DFT results

Na3As-type sodium antimonide; PBEsol; volume per atom: 29.0 Å^3/atom; vs experimental value: volume 29.48 Å³/atom (diffraction)
Pt₄SSe₄Te₃ (#156), under biaxial strain of +1.5% in the (0001) plane; PBE+D3(BJ); volume per atom: 21.1 Å^3/atom
CInSnV (#156), under 1 GPa pressure; PBEsol; volume per atom: 19.1 Å^3/atom
magnesium zinc oxide (Mg₂ZnO₃) (#164), under biaxial strain of +0.75% in the (0001) plane; rigid-ion Morse (force field); volume per atom: 9.5 Å^3/atom
NiCu2Zn (P4/mmm); r²SCAN; volume per atom: 11.5 Å^3/atom; vs experimental value: volume 12.01 Å³/atom (diffraction)
HgTe (F-43m); MACE-MPA-0 (machine-learned potential); volume per atom: 37.1 Å^3/atom; vs experimental value: volume 33.70 Å³/atom (diffraction)
sodium bismuth sulfide (NaBiS₂) (#166), under biaxial strain of -1.6% in the (0001) plane; PBE; volume per atom: 23.9 Å^3/atom
scandium indium oxide (ScInO₃) (#194); MACE-MPA-0 (machine-learned potential); volume per atom: 13.4 Å^3/atom
ordered Ta₀.₂₅Nb₀.₇₅N (#65); PET-OMat-S (machine-learned potential); volume per atom: 11.0 Å^3/atom
Os₂AuZn₄Ga intermetallic (#166); RPBE; volume per atom: 15.1 Å^3/atom
manganese platinum gold antimonide (Mn₃PtAu₂Sb₃) (#156); PET-OMat-S (machine-learned potential); volume per atom: 21.7 Å^3/atom
CoFe intermetallic (#221); LDA; volume per atom: 10.6 Å^3/atom; vs experimental value: volume 11.66 Å³/atom (diffraction)
ZnIn2SiO6 (I4/m); LDA; volume per atom: 10.0 Å^3/atom
C₂SiTi (#156), under biaxial strain of +1% in the (0001) plane; r²SCAN; volume per atom: 11.9 Å^3/atom
ordered Hf₀.₂₅Ti₀.₇₅O₂ (#71), +1.5% uniaxial deformation along [010]; GFN1-xTB (tight binding); volume per atom: 9.8 Å^3/atom
hafnium molybdenum nitride (Hf₃Mo₂N₅) (#166); PET-OMat-S (machine-learned potential); volume per atom: 11.1 Å^3/atom
Ag3ClBr2 (P-3m1); SevenNet-0 (machine-learned potential); volume per atom: 24.2 Å^3/atom
zirconium tungsten nitride (ZrWN₂) (#174); AM05; volume per atom: 11.5 Å^3/atom
scandium niobate (ScNbO₄) (#115); PET-OMat-S (machine-learned potential); volume per atom: 11.0 Å^3/atom
SnAl₄ intermetallic (#139); PBE; volume per atom: 19.1 Å^3/atom
chromium sulfide bromide (CrSBr) (#59); LDA; volume per atom: 20.9 Å^3/atom
TiP2S6 (Fdd2); MACE-MPA-0 (machine-learned potential); volume per atom: 26.7 Å^3/atom; vs experimental value: volume 24.13 Å³/atom (diffraction)
molybdenum iron nitride (Mo₃FeN₄) (#10), +3% uniaxial deformation along [010]; MACE-MPA-0 (machine-learned potential); volume per atom: 9.7 Å^3/atom
zirconium tungsten oxide (ZrWO₅) (#107), under 5 GPa pressure; MACE-MPA-0 (machine-learned potential) (remark: doubtful: it relaxed to a cell whose proportions differ from the given one's by over 8%); volume per atom: 19.0 Å^3/atom